Calculated properties

Calculations on ScGaAlN3 in No. 156 with PBEsol yield a hole mass (harmonic mean over directions) of 0.669 m_e, a shear modulus (Hill average) of 142.5 GPa, a Young's modulus (Hill average) of 354.7 GPa, an elastic constant C11 of 469.1 GPa and an elastic constant C12 of 131.7 GPa.

Calculations on AgAlTe2 in I-42d with r²SCAN+rVV10 yield a hole mass (harmonic mean over directions) of 0.301 m_e.

In experiments on unstrained ZnS (P63mc), the hole mass is 1.4 m_e (along c, top), the shear modulus is 33.3 GPa (single crystal) and the Young's modulus is 87.3 GPa (single crystal). With PBEsol, we obtain for wurtzite zinc sulfide in No. 186 (-1% equibiaxial strain in (11-20)) a hole mass (harmonic mean over directions) of 0.432 m_e, a shear modulus (Hill average) of 33.58 GPa, a Young's modulus (Hill average) of 88.84 GPa, an energy relative to the unstrained cell of 2.155 meV/atom and a mean in-plane stress, positive in tension of -1.404 GPa.

With PBE, we obtain for TiSnS4 in I-4 (on the lattice of ZrSnS4) (remark: doubtful: it relaxed to a cell whose proportions differ from the given one's by over 8%) a hole mass (harmonic mean over directions) of 1.563 m_e.